Calculated properties

Q: What does optB86b-vdW give for Sc2Si (space group Pnma)?
A: The calculated energy gap is 0.0 eV.

Task: estimate the r²SCAN+rVV10 result for InPrSr₂Se₅ (space group Cmc2₁) (remark: 4f levels left out).
Answer: calculated energy gap 1.7 eV

Q: What does DD-RSH-CAM with spin-orbit coupling give for ZnBaPF (space group P4/nmm)?
A: The calculated energy gap is 1.7 eV.

Q: What does r²SCAN+rVV10 give for Dy₂SrO₄ (space group Pnma) (remark: 4f levels left out)?
A: The calculated energy gap is 4.2 eV.

Q: What does HSE06 give for AgCNO (space group Cmcm)?
A: The calculated energy gap is 3.5 eV.
Experiment gives it an optical gap of 4.0 eV (optical).

Task: estimate the HSE06+D3 result for Sb₂TeS₂ (space group R3m).
Answer: calculated energy gap 0.8 eV

Q: What does r²SCAN+rVV10 give for Sn₄LiSe₈ (space group F4̄3m)?
A: The calculated energy gap is 0.0 eV.

Q: What does an optimally tuned hybrid with spin-orbit coupling give for SnGaCuSe₄ (space group I4̄)?
A: The calculated energy gap is 1.7 eV.
Experiment gives SnGaCuSe4 (tetragonal) a band gap of 1.42 eV.

Task: estimate the G0W0 with spin-orbit coupling result for LaRb₃F₆ (space group P2₁/c).
Answer: calculated energy gap 10.2 eV

Task: estimate the r²SCANh result for Nb₂Sr₅O₁₀ (space group Cmc2₁).
Answer: calculated energy gap 4.1 eV

Task: estimate the DD-RSH-CAM result for AlSiCN (space group P3m1).
Answer: calculated energy gap 5.0 eV

Task: estimate the DD-r²SCANH with spin-orbit coupling result for AlGeO3 (space group P-31m).
Answer: calculated energy gap 6.7 eV

Task: estimate the r²SCAN+rVV10 result for MoGa₂O₆ (space group P4₂/mnm).
Answer: calculated energy gap 1.0 eV

Q: What does HSE06 give for AlInAg₂Se₄ (space group I4̄)?
A: The calculated energy gap is 1.6 eV.

Q: What does HSE06+D3 give for Sr2Sn (space group Pnma)?
A: The calculated energy gap is 0.3 eV.

Task: estimate the r2SCAN result for Co7Pt6 (space group R-3m).
Answer: calculated energy gap 0.0 eV

Q: What does r²SCANh give for Bi2SiO5 (space group Cmc21)?
A: The calculated energy gap is 4.0 eV.

Task: estimate the DD-RSH-CAM with spin-orbit coupling result for Ag₂SiS₃ (space group Cc).
Answer: calculated energy gap 3.0 eV

Task: estimate the HSE06 result for Bi₃GeS₆ (space group Cmc2₁).
Answer: calculated energy gap 0.0 eV

Task: estimate the r²SCANh result for Nb₄Ti₃Ba₈O₂₄ (space group P3m1).
Answer: calculated energy gap 3.4 eV

Task: estimate the r²SCANh result for BaSnSi3O9 (space group P-6c2).
Answer: calculated energy gap 5.6 eV

Task: estimate the HSE06+D3 result for CdK₄As₂ (space group R3̄m).
Answer: calculated energy gap 1.4 eV

Q: What does DD-r²SCANH with spin-orbit coupling give for Na₃BiO(OH)₄·2H₂O (space group P1̄)?
A: The calculated energy gap is 6.9 eV.

Task: estimate the r2SCAN result for ZnSr₃Li₃ (space group Imm2).
Answer: calculated energy gap 0.0 eV